We ran MACE-MPA-0 (machine-learned potential) on NbCoSi (space group No. 189) and found that its volume per atom is 13 A^3/atom.
We ran vdW-DF3-opt1 on Hf5BN4 (space group I4/m) and found that its volume per atom is 12 A^3/atom.
We ran PET-OMAD-S (machine-learned potential) on AuCu4In2Sn (space group No. 25) and found that its volume per atom is 18 A^3/atom.
We ran BLYP on Bi2PbSnO6 (space group R-3) and found that its volume per atom is 18 A^3/atom.
We ran AM05 on LiYSe2 (space group I41/amd) and found that its volume per atom is 23 A^3/atom.
When Nb2TiSnS8 (space group No. 2) is calculated with rVV10, the volume per atom is 21 A^3/atom.
Measurements on PtTe2 (P-3m1) find a volume of 24.43 Å³/atom (diffraction). When PtTe2 (space group No. 164) is calculated with vdW-DF2, the volume per atom is 30 A^3/atom.
We ran PET-OMAD-S (machine-learned potential) on AuSbSn (space group No. 216) and found that its volume per atom is 25 A^3/atom.
We ran DFT-PBEsol on Sc3AlPb (space group No. 221) and found that its volume per atom is 26 A^3/atom.
We ran rSCAN on MgBeGe2P4 (space group No. 82) ((001) plane strained biaxially by -1.2%) and found that its volume per atom is 19 A^3/atom.
We ran WC on Rb4SSe (space group P4/mmm) (-1% biaxial strain in the (001) plane) and found that its volume per atom is 39 A^3/atom.
We ran DFT-HSE06 on Zr3Cu4Ge2 (space group No. 189) and found that its volume per atom is 16 A^3/atom.
When Ta5W (space group No. 164) (at 8 gigapascals) is calculated with DFT (LDA), the volume per atom is 16 A^3/atom.
Experimentally, Ba2ZnO3 (C2/c) has a volume of 17.36 Å³/atom (diffraction). We ran DFT-PBEsol on Ba2ZnO3 (space group No. 71) and found that its volume per atom is 17 A^3/atom.
We ran MACE-MPA-0+D3(BJ) (machine-learned potential) on ScSeF (space group No. 12) ((001) plane strained biaxially by +1.5%) and found that its volume per atom is 18 A^3/atom.
We ran DFT-r2SCAN on Al3NAs2 (space group No. 44) and found that its volume per atom is 18 A^3/atom.
We ran SevenNet-0 (machine-learned potential) on ZrCu2Ga (space group No. 225) (uniaxial [111] strain of -1.5%) and found that its volume per atom is 15 A^3/atom.
When FeSi-type RuGe (uniaxial [001] strain of -1%) is calculated with SOGGA, the volume per atom is 14 A^3/atom.
When Bi3Sb3WO12 (space group No. 146) is calculated with r²SCAN+D3(BJ), the volume per atom is 15 A^3/atom.
We ran r²SCAN+rVV10 on Sr3CaBr8 (space group No. 139) (uniaxial [001] strain of +3%) and found that its volume per atom is 33 A^3/atom.
We ran SCAN on B2 RhAl (space group No. 221) ((111) plane strained biaxially by +1%) and found that its volume per atom is 13 A^3/atom.
When Sc2InAlN4 (space group No. 8) is calculated with PET-OMat-S (machine-learned potential), the volume per atom is 11 A^3/atom.
When unstrained Ti2Pd (I4/mmm) is measured, the volume is 16.00 Å³/atom (diffraction). We ran DFT-PBEsol on MoSi2-type Ti2Pd (uniaxial [100] strain of -1.5%) and found that its volume per atom is 15 A^3/atom.
When HfAu (space group No. 129) is calculated with DFT-PBEsol, the volume per atom is 19 A^3/atom.